Q: What does SevenNet-l3i5 (machine-learned potential) give for cubic NaTlRuF<sub>6</sub> (F-43m)?
A: The cell volume per atom is 16.5 Å3/atom.

Q: What does LDA give for monoclinic CuInI<sub>4</sub> (C2/m) (under an applied pressure of 2 GPa)?
A: The cell volume per atom is 29.5 Å3/atom.

Q: What does HSE give for tetragonal Ta<sub>8</sub>Re (I4/mmm)?
A: The cell volume per atom is 17.6 Å3/atom.

Q: What does MS0 give for CsZn4Sb2As (P4/mmm)?
A: The cell volume per atom is 26.5 Å3/atom.

Task: estimate the PET-OMat-S (machine-learned potential) result for rhombohedral Pt<sub>2</sub>Cu<sub>2</sub>Zn (R-3m).
Answer: cell volume per atom 14.0 Å3/atom

Q: What does r²SCAN give for D019 WCo<sub>3</sub> (P6<sub>3</sub>/mmc) (biaxially strained by +0.8% in the (10-10) plane) (remark: doubtful)?
A: The cell volume per atom is 11.5 Å3/atom.
As measured, unstrained WCo3 (P63/mmc) has a volume of 11.69 Å³/atom (diffraction).

Task: estimate the optB88-vdW result for Nb2Mo2CN3 (P3m1).
Answer: cell volume per atom 10.9 Å3/atom

Q: What does GGA-PBEsol give for In7Sn5 (Pmm2)?
A: The cell volume per atom is 26.1 Å3/atom.

Q: What does GGA-PBEsol give for TbRu₂GeC (Cmcm)?
A: The cell volume per atom is 15.2 Å3/atom.

Task: estimate the non-SCC DFTB (tight binding) result for coesite (SiO<sub>2</sub>) (C2/c).
Answer: cell volume per atom 11.0 Å3/atom
When it is measured, the volume is 11.38 Å³/atom (diffraction).

Task: estimate the r²SCAN result for vacancy-ordered double perovskite Rb<sub>2</sub>SnCl<sub>6</sub> (Fm-3m).
Answer: cell volume per atom 29.1 Å3/atom
Measurements on it find a volume of 28.94 Å³/atom (diffraction).

Q: What does HSE give for hexagonal TiZnAl (P6<sub>3</sub>/mmc) (under uniaxial strain of +1% in the [1-100] direction)?
A: The cell volume per atom is 15.5 Å3/atom.

Task: estimate the GGA-PBEsol result for trigonal Ir<sub>7</sub>Ni<sub>2</sub> (P-31m).
Answer: cell volume per atom 13.4 Å3/atom

Task: estimate the r²SCAN result for orthorhombic Cu<sub>2</sub>HgGeSe<sub>3</sub>Te (Ama2).
Answer: cell volume per atom 24.6 Å3/atom

Task: estimate the GGA-PBEsol result for orthorhombic Co<sub>3</sub>CuPtNi<sub>3</sub> (Fmmm).
Answer: cell volume per atom 11.2 Å3/atom

Q: What does r²SCAN give for trigonal Cr<sub>2</sub>Se<sub>3</sub> (P-31c) (biaxially strained by +2% in the (0001) plane)?
A: The cell volume per atom is 20.9 Å3/atom.
Measurements on unstrained Cr2Se3 (R-3) find a volume of 19.49 Å³/atom (diffraction).

Task: estimate the TM result for rhombohedral CaPb<sub>2</sub> (R-3m).
Answer: cell volume per atom 33.1 Å3/atom

Task: estimate the PET-OMat-S (machine-learned potential) result for rhombohedral V<sub>3</sub>Mo<sub>2</sub> (R-3m) (under uniaxial strain of -1.5% in the [11-20] direction).
Answer: cell volume per atom 14.3 Å3/atom

Q: What does r²SCAN give for orthorhombic ScCoBC (Pmc2<sub>1</sub>)?
A: The cell volume per atom is 11.0 Å3/atom.

Q: What does HSE give for trigonal FeCo<sub>9</sub>Pt<sub>2</sub> (P3m1) (remark: doubtful: the cell isn't fully relaxed)?
A: The cell volume per atom is 12.9 Å3/atom.

Task: estimate the r²SCAN result for rhombohedral BaAg<sub>2</sub>Si (R3m).
Answer: cell volume per atom 25.9 Å3/atom

Q: What does r²SCAN give for hexagonal Pu<sub>2</sub>Co (P-62m) (biaxially strained by +3.6% in the (0001) plane) (remark: doubtful: it relaxed to a cell whose proportions differ from the given one's by over 8%)?
A: The cell volume per atom is 22.3 Å3/atom.

Task: estimate the r2SCAN-L result for Ge2Si (I4/mmm) (started as I4/mmm).
Answer: cell volume per atom 19.8 Å3/atom

Task: estimate the r²SCAN result for tetragonal Ru<sub>2</sub>NiAl<sub>3</sub> (P4/mmm) (under uniaxial strain of +1.6% in the [001] direction).
Answer: cell volume per atom 12.9 Å3/atom

Q: What does WC give for orthorhombic CaCu<sub>2</sub>TiS<sub>4</sub> (I222) (under an applied pressure of 3 GPa)?
A: The cell volume per atom is 17.9 Å3/atom.

Q: What does PET-OMat-S (machine-learned potential) give for tetragonal LaPt<sub>3</sub>Ge (P4mm)?
A: The cell volume per atom is 19.7 Å3/atom.

Q: What does HSE give for tetragonal In<sub>3</sub>P<sub>2</sub>As (P-4m2) (ordering with P-4m2 symmetry, 44% of pairs unlike)?
A: The cell volume per atom is 26.6 Å3/atom.

Q: What does r²SCAN give for tetragonal ZrGe<sub>2</sub> (P4/nmm)?
A: The cell volume per atom is 19.1 Å3/atom.
Experiment gives ZrGe2 (Cmcm) a volume of 17.78 Å³/atom (diffraction).

Q: What does r²SCAN give for tetragonal Zr<sub>5</sub>Se<sub>4</sub> (I4/m) (under uniaxial strain of -2% in the [110] direction)?
A: The cell volume per atom is 22.1 Å3/atom.

Task: estimate the PET-OMat-S (machine-learned potential) result for Fe3Pt2Ni3 (R3m).
Answer: cell volume per atom 12.7 Å3/atom

Q: What does r²SCAN give for kyanite (Al<sub>2</sub>SiO<sub>5</sub>) (P-1) (under uniaxial strain of -1.6% in the [100] direction)?
A: The cell volume per atom is 9.1 Å3/atom.
In experiments on unstrained Al2SiO5 (P-1), the volume is 9.17 Å³/atom (298 K, diffraction).

Q: What does GGA-PBEsol give for monoclinic TiAlMo<sub>12</sub> (P2/m) (under an applied pressure of 3 GPa)?
A: The cell volume per atom is 15.1 Å3/atom.